Computed values

Hg3Sb [Pmm2], using the Ag3Sb cell parameters | DFT (PBE) (remark: doubtful) | mean Fermi velocity: 9.855 10⁵ m/s
NaSn2As2 [R-3m] | PW91 | volume: 27.2 Å³/atom; vs lab value: volume = 25.55 Å³/atom (diffraction)
FePI [Pmn21] | SevenNet-0 (machine-learned potential) | volume: 18.2 Å³/atom
In4YSc3N8 [P3m1] | DFT (r2SCAN) | density: 5.355 g/cm³ | mean distance to the nearest neighbour: 2.140 Å | lattice constant a: 3.604 Å | lattice constant c: 21.91 Å | mean distance from the Y site to its 4 nearest neighbours: 2.225 Å